Simulation summary

Task: estimate the optB88-vdW result for Sn$_{3}$Se$_{4}$Te$_{2}$ (space group P3m1, trigonal).
Answer: calculated band gap 0.0 eV

Q: What does MS-B86bl give for Au$_{2}$Sr$_{4}$O (space group P2$_{1}$/m, monoclinic)?
A: The calculated band gap is 0.0 eV.

Q: What does HSE12 give for MoZrS$_{2}$Te$_{2}$ (space group P-6m2, hexagonal)?
A: The calculated band gap is 0.0 eV.

Q: What does PBEsol give for RbAg3Cl6 (space group Cmmm)?
A: The calculated band gap is 0.0 eV.

Q: What does GW (G0W0@r2SCAN) give for Ti$_{2}$BaO$_{5}$ (space group Pnma, orthorhombic) (+0.75% (100) biaxial strain)?
A: The calculated band gap is 4.8 eV.
In experiments on Ti2BaO5 (C2), the optical gap is 3.4 eV (roughly, at an unstated temperature, from the optical absorption edge, on a single crystal).

Q: What does r2SCAN+rVV10 give for C$_{4}$Cl$_{4}$S$_{3}$ (space group P-1, triclinic)?
A: The calculated band gap is 2.2 eV.

Task: estimate the HSE06 result for Pb$_{4}$Ni$_{4}$Y$_{3}$ (space group Immm, orthorhombic).
Answer: calculated band gap 0.0 eV

Q: What does PBEsol0 give for stannite SnCdCu$_{2}$Se$_{4}$?
A: The calculated band gap is 1.1 eV.
Experiment gives it a band gap of 0.98 eV.

Task: estimate the HSE12 result for Ir7Al (space group I4/mmm).
Answer: calculated band gap 0.0 eV

Q: What does HISS give for C12H8AgN5O3 (space group C2) (at a pressure of 1 GPa)?
A: The calculated band gap is 3.7 eV.

Q: What does PBEsol+DMFT give for AlTi$_{4}$ (space group I4/mmm, tetragonal)?
A: The calculated band gap is 0.0 eV.

Q: What does GLLB-SC give for PbMg2Se2Te (space group Immm)?
A: The calculated band gap is 1.8 eV.

Q: What does TASK give for MoRu$_{2}$TiN$_{4}$ (space group P-3m1, trigonal)?
A: The calculated band gap is 0.0 eV.

Q: What does DD-RSH-CAM give for alpha-cristobalite GeO2 (space group P41212) (+2% uniaxial strain along [100])?
A: The calculated band gap is 8.3 eV.
Experimentally, unstrained GeO2 (rutile, P42/mnm) has a band gap of 4.68 eV.

Task: estimate the HSE06+D3 result for ordered Sb$_{2}$S$_{1.5}$SeTe$_{0.5}$ (space group P3m1, trigonal) (-0.75% strain applied along the [1-100] axis).
Answer: calculated band gap 0.7 eV

Q: What does PBEsol give for α-Zn3P2 (space group P42/nmc) (-3% biaxial strain in the (001) plane) (remark: doubtful: the gap is so narrow that the bands may be crossed or inverted)?
A: The calculated band gap is 0.1 eV.
When unstrained Zn3P2 (P42/nmc) is measured, the band gap is 1.5 eV.

Q: What does GW (G0W0@HSE06) give for bcc SF6 (space group Im-3m) (at 2 GPa)?
A: The calculated band gap is 13.3 eV.

Task: estimate the evGW@r2SCAN result for K$_{4}$CuAgSbBi (space group Cm, monoclinic) (+0.5% strain applied along the [001] axis).
Answer: calculated band gap 2.0 eV

Task: estimate the PBEsol result for Y$_{3}$Sb$_{2}$Se (space group Immm, orthorhombic).
Answer: calculated band gap 0.0 eV

Task: estimate the HSE06 result for InS (space group Pnnm, orthorhombic) (+3% shear deformation between [010] and [001]).
Answer: calculated band gap 2.2 eV
Measurements on unstrained InS (Pnnm) find a band gap of 1.9 eV (single crystal, 300 K, optical measurements).

Q: What does LDA give for Pb$_{2}$SrTe$_{2}$Se (space group Immm, orthorhombic)?
A: The calculated band gap is 1.0 eV.

Q: What does HSE06 give for Bi$_{2}$Te$_{3}$ (space group P2$_{1}$/m, monoclinic)?
A: The calculated band gap is 1.3 eV.
Experiment gives Bi2Te3 (tetradymite-type, R-3m) a band gap of 0.13 eV (300 K).

Task: estimate the HSE06 result for CuCoBa$_{2}$N (space group P4/mmm, tetragonal).
Answer: calculated band gap 0.0 eV

Task: estimate the HSE06 result for TlCsSe (space group P4/nmm, tetragonal).
Answer: calculated band gap 1.6 eV